First-principles data

[PBE] Sc2B2S5O (space group C2): mean atomic volume = 17.6 Å³ per atom
[PET-MAD-S 1.6 (machine-learned potential)] Al6As5P (space group P31m): mean atomic volume = 22.5 Å³ per atom
[PET-OMat-S (machine-learned potential)] MnPtSb (space group F-43m): mean atomic volume = 20.1 Å³ per atom; vs experiment: volume 19.81 Å³/atom (diffraction)
[PBE+D3] CdZnO2 (space group R3m): mean atomic volume = 14.2 Å³ per atom
[PBEsol] rocksalt yttrium nitride: mean atomic volume = 14.3 Å³ per atom; vs experiment: volume 14.50 Å³/atom (diffraction)
[PBE+D3(BJ)] In3Ga3Se5Te (space group Cm): mean atomic volume = 27.8 Å³ per atom
[PET-OMat-S (machine-learned potential)] CoRuNi3Si10 (space group Imm2): mean atomic volume = 13.5 Å³ per atom
[PET-OMat-S (machine-learned potential)] PbGeSSe (space group Pmn2_1): mean atomic volume = 26.1 Å³ per atom
[WC] Cd2SiGeAs4 (space group I-4): mean atomic volume = 24.5 Å³ per atom
[MACE-MPA-0 (machine-learned potential)] TiGaO3 (space group R3c): mean atomic volume = 10.6 Å³ per atom
[Tersoff (force field)] CSi7 (space group P3m1): mean atomic volume = 17.3 Å³ per atom
[r2SCAN] NaCu3TiSe4 (space group P-43m): mean atomic volume = 22.5 Å³ per atom
[PET-OMAD-S (machine-learned potential)] B2 ScCu: mean atomic volume = 16.5 Å³ per atom; vs experiment: volume 17.26 Å³/atom (diffraction)
[MACE-MPA-0+D3(BJ) (machine-learned potential)] NaLi2N3C3O3 (space group Cm): mean atomic volume = 12.5 Å³ per atom
[MACE-MPA-0 (machine-learned potential)] Ga5P2As2Sb (space group R3m): mean atomic volume = 23.6 Å³ per atom
[PBE] TaTiRu2 (space group P4/mmm): mean atomic volume = 15.3 Å³ per atom
[PET-OMat-S (machine-learned potential)] orthorhombic CaCl2 (space group Pnnm): mean atomic volume = 29.1 Å³ per atom; vs experiment: volume 28.09 Å³/atom (diffraction)
[SevenNet-0+D3(BJ) (machine-learned potential)] GaB5N5As (space group P1): mean atomic volume = 12.4 Å³ per atom
[PBEsol] Mg4Al3In (space group R-3m): mean atomic volume = 20.1 Å³ per atom
[r2SCAN] face-centered cubic tin: mean atomic volume = 27.4 Å³ per atom; vs experiment: Sn (I41/amd): volume 27.06 Å³/atom (298 K, diffraction)
[PBE] anatase TiO2 (space group I41/amd): mean atomic volume = 11.7 Å³ per atom; vs experiment: volume 11.36 Å³/atom (diffraction)
[Stillinger-Weber (force field)] CdZnSe2 (space group R3m): mean atomic volume = 25.1 Å³ per atom
[PBEsol] Mn2ZrSnO6 (space group R3) (remark: not the ground state): mean atomic volume = 12.0 Å³ per atom
[PET-OMAD-S (machine-learned potential)] In3GaAl2P6 (space group P1): mean atomic volume = 22.7 Å³ per atom
[r2SCAN+D4] Zn8S4Se3Te (space group Pm): mean atomic volume = 21.5 Å³ per atom
[rev-vdW-DF2] Y2HfB6 (space group R-3m): mean atomic volume = 11.2 Å³ per atom
[PBEsol] Ti2CN (space group P4/mmm): mean atomic volume = 9.6 Å³ per atom
[PBE] Ti6TaNbSi8 (space group Cmmm): mean atomic volume = 15.1 Å³ per atom
[PET-OMat-S (machine-learned potential)] Zn5SSe4 (space group R3m): mean atomic volume = 22.9 Å³ per atom
[PBE+D3(BJ)] NaAg3Li4S4 (space group P-43m): mean atomic volume = 17.4 Å³ per atom
[PBE] HfZr2N3 (space group I4/mmm): mean atomic volume = 12.0 Å³ per atom
[PET-OMat-S (machine-learned potential)] TiNbO4 (space group I-4m2): mean atomic volume = 12.9 Å³ per atom